Simulation summary

Formula  Symmetry  Case  Theory  Remark  Result  measured
21R-SiC  R3m, #160  manganese on the silicon site (site 1 of 7), 14.3% Mn-doped  PBEsol+DMFT  -  largest lasting magnetic moment of any d shell in the paramagnetic regime 2.224 μB; maximum short-time (τ = 0) d-shell moment 2.739 μB  -
SnGeSeTe(010) surface  Cc, #9  d_slab = 8.4 Å  HISS  -  calculated lowest direct band-gap energy E_dir 1.145 eV  -
Cs2VF4  I4/mmm  -  r2SCAN  not the ground state  highest spin magnetic moment among all atomic sites 2.418 μB  -
Au5AgZn4  P4/mmm, #123  -  PBEsol  -  D(E) averaged from about 0.4 eV below to about 0.4 eV above E_F 0.247 states/eV per atom  -
LaInOSe2  Aem2, #39  yttrium on the lanthanum site, site fraction 1/8  HSE06  -  calculated largest energy gap near the Fermi level 1.937 eV; calculated ε(lowest unoccupied) − ε(highest occupied) 1.937 eV  -
Mg2Nb2O7(110) surface  C2/m, #12  d_slab = 5.2 Å  mTASK  -  calculated energy gap 5.07 eV  -
CdHg2S3  C2  Zn substituting for Hg, 1 in 8  RS-DDH  -  calculated largest energy gap near the Fermi level 2.150 eV; calculated ε(lowest unoccupied) − ε(highest occupied) 2.150 eV  -
hcp Ba(0001) surface  P6_3/mmc, #194  d_slab = 7.1 Å  HSE06  doubtful  E_vac − E_F 2.24 eV  Ba (Im-3m): work function 2.52 eV (thermionic)
full-Heusler TiFe2Si(110) surface  -  d_slab = 6.0 Å  BEEF-vdW  doubtful  surface energy 2.77 J m⁻²  -
La2Ag2SiSn  P3m1  neutral Si vacancy, 24-atom cell, from the pure elements  HSE06  doubtful: it includes the strain energy of another functional's geometry  formation enthalpy 2.42 eV  -
Sc4IrCu2Zn  R-3m, #166  -  HSE06  -  D(E) averaged from about 0.4 eV below to about 0.4 eV above E_F 0.509 states/eV per atom  -
WMoS2Se2  P-6m2, #187  vanadium on the tungsten site (next to 6 S), site fraction 1/6  rVV10  -  substitutional energy -0.42 eV  -
Mo3SnS6Se2  P3m1  As substituting for S (site 2 of 6), 1 in 18  MS-B86bl  doubtful: it includes the strain energy of another functional's geometry  substitutional energy 1.51 eV  -
Y3Ir2Ga9  C2/m, #12  neutral yttrium-on-iridium antisite, 28-atom simulation cell, with respect to the elemental phases  PBEsol  -  formation enthalpy 2.00 eV  -
PbTe2  Pnnm  (010) surface, 11.8 Å film  PBEsol  -  surface energy 0.20 J m⁻²  -
SrAuSbSe3  P2_1/m, #11  neutral vacant antimony site, 24-atom simulation cell, with respect to the elemental phases  r2SCAN  -  formation enthalpy 2.24 eV  -
ilmenite NiTiO3  R-3  -  DD-RSH-CAM  not the ground state  calculated largest energy gap near the Fermi level 5.182 eV; calculated ε(lowest unoccupied) − ε(highest occupied) 5.182 eV; highest spin magnetic moment among all atomic sites 1.811 μB  ordered moment 2.25 μB (ilmenite, for Ni)
MgCd3Se2Te2  Cm, #8  -  r2SCAN  -  density ρ 5.144 g/cm^3; average distance from each atom to its closest neighbor 2.675 angstrom; a 14.76 angstrom; b 4.468 angstrom; c 7.713 angstrom; interaxial angle β in the conventional cell 100.5 degrees  -
Ta4V3Rh  P4/mmm, #123  iron on the vanadium site (site 3 of 3), site fraction 1/12  r2SCAN  -  substitutional energy 0.11 eV  -
LaPdCuSn2(010) surface  P2_1/m, #11  d_slab = 6.7 Å  AM05  doubtful: it includes the strain energy of another functional's geometry  surface energy 1.23 J m⁻²  -
Au3In3S3TeSe2  Cm, #8  -  GAM  doubtful: this method may have relaxed the cell to another structure than the given one  D(E) averaged from about 0.4 eV below to about 0.4 eV above E_F 0.256 states/eV per atom; alloy formation enthalpy from the R3m parent compounds AuInSTe and AuInSSe -1.988 meV per atom  -
HfTiS4  Imma, #74  -  r2SCAN  -  Hill shear modulus 34.46 GPa; VRH-averaged elastic modulus E 84.65 GPa; Hill-averaged Poisson ratio 0.228; polycrystalline longitudinal elastic wave velocity v_l 4.614 km/s; transverse elastic wave velocity in the polycrystal 2.738 km/s; Debye temperature from elastic constants 325.4 K  -
W3MoS7Se  Pm, #6  bromine on the sulfur site (site 6 of 7), site fraction 1/28  rev-vdW-DF2  doubtful: it includes the strain energy of another functional's geometry  substitutional energy 2.06 eV  -
Pd2AuSi4  R-3m, #166  aluminum on the silicon site (7-fold site), site fraction 1/28  r2SCAN  -  substitutional energy -0.82 eV  -
SbSe2  C2/m, #12  2D slab, 2 monolayers  rev-vdW-DF2  -  m_h* (harmonic average over directions) 0.514 m_0  -
LaAlO3  Imma, #74  -  B3PW91  -  calculated energy gap 5.50 eV  LaAlO3 (R-3c): band gap 5.6 eV (single crystal, optical measurement)
SrY2Te4  P2/m, #10  -  SCAN  -  calculated largest energy gap near the Fermi level 1.055 eV; calculated ε(lowest unoccupied) − ε(highest occupied) 1.055 eV  -
kesterite CuAgZnSnS4  -  -  MACE-MPA-0 (machine-learned potential)  -  Hill shear modulus 19.87 GPa; VRH-averaged elastic modulus E 53.62 GPa; alloy formation enthalpy from the I-42m parent compounds Cu2ZnSnS4 and Ag2ZnSnS4 5.132 meV per atom; Hill-averaged Poisson ratio 0.349; polycrystalline longitudinal elastic wave velocity v_l 4.332 km/s; transverse elastic wave velocity in the polycrystal 2.084 km/s  -
Hf2Rh2Au(100) surface  P4/mbm, #127  d_slab = 11.0 Å  HSE06  -  calculated energy gap 0.00 eV  -
Au12Cu3Zn  P4/mmm, #123  indium on the gold site (site 3 of 5), 4.17% In-doped  r2SCAN  -  a 4.043 angstrom; c 16.01 angstrom; mean dopant–neighbour distance over the 12 closest atoms 2.855 angstrom; volume change per atom 0.594 %  -
Ta2VO6  C2/m, #12  -  PBEsol+DMFT  -  largest lasting magnetic moment of any d shell in the paramagnetic regime 2.955 μB; maximum short-time (τ = 0) d-shell moment 3.018 μB  -
Ba2ZnSn(110) surface  Fm-3m, #225  d_slab = 11.6 Å  MACE-MPA-0+D3(BJ) (machine-learned potential)  -  surface energy 0.54 J m⁻²  -